First-principles data

| crystal | space group | system | method | remark | result | experimental value |
|---|---|---|---|---|---|---|
| CsBiS<sub>2</sub> | R3m | - | PBEsol on HSE06 bands + SOC | - | electron mobility averaged over all directions at room temperature 62.01 cm² V⁻¹ s⁻¹; μ<sub>n</sub> (⊥ c, T = 300 K) 81.07 cm² V⁻¹ s⁻¹; c-axis component of the electron mobility tensor at room temperature 23.88 cm² V⁻¹ s⁻¹ | - |
| KTlS<sub>2</sub> | P-6m2 | - | PBEsol on HSE06 bands + SOC | - | electron mobility averaged over all directions at room temperature 54.55 cm² V⁻¹ s⁻¹; μ<sub>n</sub> (⊥ c, T = 300 K) 52.88 cm² V⁻¹ s⁻¹; c-axis component of the electron mobility tensor at room temperature 57.88 cm² V⁻¹ s⁻¹ | - |
| LiSbTe<sub>2</sub> | R-3m | - | PBEsol on HSE06 bands + SOC | - | electron mobility averaged over all directions at room temperature 178.2 cm² V⁻¹ s⁻¹; μ<sub>n</sub> (⊥ c, T = 300 K) 239.2 cm² V⁻¹ s⁻¹; c-axis component of the electron mobility tensor at room temperature 56.27 cm² V⁻¹ s⁻¹; 300 K hole mobility μ<sub>p</sub>, avg. over crystal directions 28.31 cm² V⁻¹ s⁻¹; μ<sub>h</sub>,ab (300 K) 30.40 cm² V⁻¹ s⁻¹; μ<sub>h</sub> (∥ c, 300 K) 24.13 cm² V⁻¹ s⁻¹ | - |
| chalcopyrite ZnGeP<sub>2</sub> | - | - | PBEsol on HSE06 bands + SOC | - | electron mobility averaged over all directions at room temperature 382.8 cm² V⁻¹ s⁻¹; μ<sub>n</sub> (⊥ c, T = 300 K) 330.0 cm² V⁻¹ s⁻¹; c-axis component of the electron mobility tensor at room temperature 488.5 cm² V⁻¹ s⁻¹; 300 K hole mobility μ<sub>p</sub>, avg. over crystal directions 450.9 cm² V⁻¹ s⁻¹; μ<sub>h</sub>,ab (300 K) 420.1 cm² V⁻¹ s⁻¹; μ<sub>h</sub> (∥ c, 300 K) 512.6 cm² V⁻¹ s⁻¹ | hole mobility 20 cm²/(V s) (1e+11 carriers per cm³, 298 K), hole mobility 20 cm²/(V s) (1e+13 carriers per cm³, p-type), hole mobility 20 cm²/(V s) (295 K) |
| CdZnSSe | Pmm2 | +1.2% biaxial strain in the (001) plane | PBEsol on HSE06 bands + SOC | - | electron mobility averaged over all directions at room temperature 505.8 cm² V⁻¹ s⁻¹; average electron mobility μ<sub>e</sub> parallel to the strain plane at room temperature 508.6 cm² V⁻¹ s⁻¹; electron drift mobility at room temperature, perpendicular to the strain plane 500.1 cm² V⁻¹ s⁻¹; 300 K hole mobility μ<sub>p</sub>, avg. over crystal directions 59.02 cm² V⁻¹ s⁻¹; mean in-plane hole mobility at room temperature (plane of strain) 68.28 cm² V⁻¹ s⁻¹; p-type carrier mobility at room temperature, perpendicular to the plane of applied strain 40.52 cm² V⁻¹ s⁻¹ | - |
| ZrTiS4 | P-3m1 | -0.75% biaxial strain in the (0001) plane | PBEsol on HSE06 bands + SOC | - | electron mobility averaged over all directions at room temperature 36.40 cm² V⁻¹ s⁻¹; average electron mobility μ<sub>e</sub> parallel to the strain plane at room temperature 45.96 cm² V⁻¹ s⁻¹; electron drift mobility at room temperature, perpendicular to the strain plane 17.30 cm² V⁻¹ s⁻¹; 300 K hole mobility μ<sub>p</sub>, avg. over crystal directions 44.74 cm² V⁻¹ s⁻¹; p-type carrier mobility at room temperature, perpendicular to the plane of applied strain 92.63 cm² V⁻¹ s⁻¹ | - |
| c-BAs | - | uniaxial strain ∥ [110]: -0.8% | PBEsol on HSE06 bands + SOC | - | electron mobility averaged over all directions at room temperature 1685 cm² V⁻¹ s⁻¹; electron mobility along the stress direction at room temperature 1382 cm² V⁻¹ s⁻¹; average electron mobility perpendicular to the stress at room temperature 1837 cm² V⁻¹ s⁻¹; 300 K hole mobility μ<sub>p</sub>, avg. over crystal directions 3606 cm² V⁻¹ s⁻¹; 300 K mobility of holes in the loading direction 5858 cm² V⁻¹ s⁻¹; average μ<sub>h</sub> normal to the stress axis at room temperature 2480 cm² V⁻¹ s⁻¹ | - |
| wurtzite GaP | P6<sub>3</sub>mc | uniaxial strain ∥ [11-20]: +1.6% | PBEsol on HSE06 bands + SOC | - | electron mobility averaged over all directions at room temperature 277.3 cm² V⁻¹ s⁻¹; electron mobility along the stress direction at room temperature 597.0 cm² V⁻¹ s⁻¹; average electron mobility perpendicular to the stress at room temperature 117.5 cm² V⁻¹ s⁻¹; 300 K hole mobility μ<sub>p</sub>, avg. over crystal directions 361.1 cm² V⁻¹ s⁻¹; 300 K mobility of holes in the loading direction 193.1 cm² V⁻¹ s⁻¹; average μ<sub>h</sub> normal to the stress axis at room temperature 445.1 cm² V⁻¹ s⁻¹ | unstrained GaP (F-43m): electron mobility 160 cm²/(V s) (low-field), hole mobility 150 cm²/(V s) (298 K) |
| Pb2SSe | R-3m | - | PBEsol on HSE06 bands + SOC | - | electron mobility averaged over all directions at room temperature 610.0 cm² V⁻¹ s⁻¹; μ<sub>n</sub> (⊥ c, T = 300 K) 616.8 cm² V⁻¹ s⁻¹; c-axis component of the electron mobility tensor at room temperature 596.3 cm² V⁻¹ s⁻¹; 300 K hole mobility μ<sub>p</sub>, avg. over crystal directions 606.4 cm² V⁻¹ s⁻¹; μ<sub>h</sub>,ab (300 K) 614.1 cm² V⁻¹ s⁻¹; μ<sub>h</sub> (∥ c, 300 K) 591.2 cm² V⁻¹ s⁻¹ | - |
| ScInAl<sub>2</sub>N<sub>4</sub> | C2/m | - | PBEsol on HSE06 bands + SOC | - | electron mobility averaged over all directions at room temperature 180.2 cm² V⁻¹ s⁻¹; average electron mobility μ<sub>e</sub> parallel to the strain plane at room temperature 232.9 cm² V⁻¹ s⁻¹; electron drift mobility at room temperature, perpendicular to the strain plane 74.57 cm² V⁻¹ s⁻¹ | - |
| MgZnO<sub>2</sub> | C2/m | - | PBEsol on HSE06 bands + SOC | - | electron mobility averaged over all directions at room temperature 261.7 cm² V⁻¹ s⁻¹; electron mobility along the stress direction at room temperature 256.6 cm² V⁻¹ s⁻¹; average electron mobility perpendicular to the stress at room temperature 264.2 cm² V⁻¹ s⁻¹ | - |
| orthorhombic SiS<sub>2</sub> | - | - | PBEsol on HSE06 bands + SOC | - | electron mobility averaged over all directions at room temperature 80.55 cm² V⁻¹ s⁻¹; electron mobility along the stress direction at room temperature 78.95 cm² V⁻¹ s⁻¹; average electron mobility perpendicular to the stress at room temperature 81.35 cm² V⁻¹ s⁻¹; 300 K hole mobility μ<sub>p</sub>, avg. over crystal directions 26.35 cm² V⁻¹ s⁻¹; 300 K mobility of holes in the loading direction 8.692 cm² V⁻¹ s⁻¹; average μ<sub>h</sub> normal to the stress axis at room temperature 35.18 cm² V⁻¹ s⁻¹ | - |
| CuAu-ordered GaAlN<sub>2</sub> | - | - | PBEsol on HSE06 bands + SOC | - | electron mobility averaged over all directions at room temperature 1108 cm² V⁻¹ s⁻¹; μ<sub>n</sub> (⊥ c, T = 300 K) 1183 cm² V⁻¹ s⁻¹; c-axis component of the electron mobility tensor at room temperature 956.8 cm² V⁻¹ s⁻¹; 300 K hole mobility μ<sub>p</sub>, avg. over crystal directions 69.88 cm² V⁻¹ s⁻¹; μ<sub>h</sub>,ab (300 K) 74.22 cm² V⁻¹ s⁻¹; μ<sub>h</sub> (∥ c, 300 K) 61.20 cm² V⁻¹ s⁻¹ | Al0.5Ga0.5N (alloy, P63mc): electron mobility 33.6 cm²/(V s) (film, doped, 1.4e+18 carriers per cm³, 295 K, Hall mobility, van der Pauw Hall effect); Al0.5Ga0.5N (alloy, wurtzite, P63mc): hole mobility 2.7 cm²/(V s) (film, 2.2e+17 carriers per cm³, p-type, Mg-doped, on AlN/sapphire template) |
| Ga3AlN4 | I-42m | -3% uniaxial strain along [001] | PBEsol on HSE06 bands + SOC | - | electron mobility averaged over all directions at room temperature 1187 cm² V⁻¹ s⁻¹; electron mobility along the stress direction at room temperature 1132 cm² V⁻¹ s⁻¹; average electron mobility perpendicular to the stress at room temperature 1214 cm² V⁻¹ s⁻¹ | Al0.25Ga0.75N (alloy, amorphous): electron mobility 63.1 cm²/(V s) (film, 4.6e+10 carriers per cm³, Hall mobility, undoped, pulsed laser deposited) |
| CdGeN<sub>2</sub> | I-42d | +0.8% (001) biaxial strain | PBEsol on HSE06 bands + SOC | - | electron mobility averaged over all directions at room temperature 834.6 cm² V⁻¹ s⁻¹; average electron mobility μ<sub>e</sub> parallel to the strain plane at room temperature 860.3 cm² V⁻¹ s⁻¹; electron drift mobility at room temperature, perpendicular to the strain plane 783.1 cm² V⁻¹ s⁻¹ | - |
| RbSnP | P3m1 | - | PBEsol on HSE06 bands + SOC | - | electron mobility averaged over all directions at room temperature 747.9 cm² V⁻¹ s⁻¹; μ<sub>n</sub> (⊥ c, T = 300 K) 833.7 cm² V⁻¹ s⁻¹; c-axis component of the electron mobility tensor at room temperature 576.3 cm² V⁻¹ s⁻¹; 300 K hole mobility μ<sub>p</sub>, avg. over crystal directions 65.89 cm² V⁻¹ s⁻¹; μ<sub>h</sub>,ab (300 K) 24.07 cm² V⁻¹ s⁻¹; μ<sub>h</sub> (∥ c, 300 K) 149.6 cm² V⁻¹ s⁻¹ | - |
| K<sub>2</sub>Be<sub>2</sub>PAs | P-6m2 | - | PBEsol on HSE06 bands + SOC | - | electron mobility averaged over all directions at room temperature 84.39 cm² V⁻¹ s⁻¹; μ<sub>n</sub> (⊥ c, T = 300 K) 98.91 cm² V⁻¹ s⁻¹; c-axis component of the electron mobility tensor at room temperature 55.36 cm² V⁻¹ s⁻¹; 300 K hole mobility μ<sub>p</sub>, avg. over crystal directions 48.66 cm² V⁻¹ s⁻¹; μ<sub>h</sub>,ab (300 K) 72.97 cm² V⁻¹ s⁻¹; μ<sub>h</sub> (∥ c, 300 K) 0.037 cm² V⁻¹ s⁻¹ | - |
| Mg<sub>3</sub>BN<sub>3</sub> | P4/mmm | uniaxial strain ∥ [001]: +1% | PBEsol on HSE06 bands + SOC | - | electron mobility averaged over all directions at room temperature 175.5 cm² V⁻¹ s⁻¹; electron mobility along the stress direction at room temperature 105.0 cm² V⁻¹ s⁻¹; average electron mobility perpendicular to the stress at room temperature 210.7 cm² V⁻¹ s⁻¹ | - |
| zinc blende CdS | F-43m | under +1.5% shear between [110] and [001] | PBEsol on HSE06 bands + SOC | - | electron mobility averaged over all directions at room temperature 416.8 cm² V⁻¹ s⁻¹; 300 K hole mobility μ<sub>p</sub>, avg. over crystal directions 33.09 cm² V⁻¹ s⁻¹ | unstrained CdS (sphalerite, F-43m): electron mobility 20 cm²/(V s); unstrained CdS (wurtzite, P63mc): hole mobility 50 cm²/(V s) (300 K) |
| Y<sub>2</sub>ScInN<sub>4</sub> | Cmmm | uniaxial strain ∥ [010]: -3% | PBEsol on HSE06 bands + SOC | doubtful | electron mobility averaged over all directions at room temperature 205.2 cm² V⁻¹ s⁻¹; electron mobility along the stress direction at room temperature 88.78 cm² V⁻¹ s⁻¹; average electron mobility perpendicular to the stress at room temperature 263.4 cm² V⁻¹ s⁻¹; 300 K hole mobility μ<sub>p</sub>, avg. over crystal directions 58.57 cm² V⁻¹ s⁻¹; 300 K mobility of holes in the loading direction 115.8 cm² V⁻¹ s⁻¹; average μ<sub>h</sub> normal to the stress axis at room temperature 29.96 cm² V⁻¹ s⁻¹ | - |
| SnPtS4 | P-3m1 | at 1 GPa | PBEsol on HSE06 bands + SOC | - | electron mobility averaged over all directions at room temperature 142.9 cm² V⁻¹ s⁻¹; μ<sub>n</sub> (⊥ c, T = 300 K) 152.4 cm² V⁻¹ s⁻¹; c-axis component of the electron mobility tensor at room temperature 123.8 cm² V⁻¹ s⁻¹ | - |
| TiSiC<sub>2</sub> | P-4m2 | uniaxial strain ∥ [001]: +1% | PBEsol on HSE06 bands + SOC | doubtful | electron mobility averaged over all directions at room temperature 812.8 cm² V⁻¹ s⁻¹; electron mobility along the stress direction at room temperature 469.6 cm² V⁻¹ s⁻¹; average electron mobility perpendicular to the stress at room temperature 984.4 cm² V⁻¹ s⁻¹; 300 K hole mobility μ<sub>p</sub>, avg. over crystal directions 241.8 cm² V⁻¹ s⁻¹; 300 K mobility of holes in the loading direction 335.6 cm² V⁻¹ s⁻¹; average μ<sub>h</sub> normal to the stress axis at room temperature 194.9 cm² V⁻¹ s⁻¹ | - |
| Rb<sub>2</sub>Mg<sub>2</sub>PSb | P4mm | - | PBEsol on HSE06 bands + SOC | - | electron mobility averaged over all directions at room temperature 225.3 cm² V⁻¹ s⁻¹; μ<sub>n</sub> (⊥ c, T = 300 K) 230.3 cm² V⁻¹ s⁻¹; c-axis component of the electron mobility tensor at room temperature 215.3 cm² V⁻¹ s⁻¹; 300 K hole mobility μ<sub>p</sub>, avg. over crystal directions 35.45 cm² V⁻¹ s⁻¹; μ<sub>h</sub>,ab (300 K) 49.95 cm² V⁻¹ s⁻¹; μ<sub>h</sub> (∥ c, 300 K) 6.440 cm² V⁻¹ s⁻¹ | - |
| MgGaAlO<sub>4</sub> | R3m | - | PBEsol on HSE06 bands + SOC | - | electron mobility averaged over all directions at room temperature 170.5 cm² V⁻¹ s⁻¹; μ<sub>n</sub> (⊥ c, T = 300 K) 181.8 cm² V⁻¹ s⁻¹; c-axis component of the electron mobility tensor at room temperature 148.1 cm² V⁻¹ s⁻¹ | - |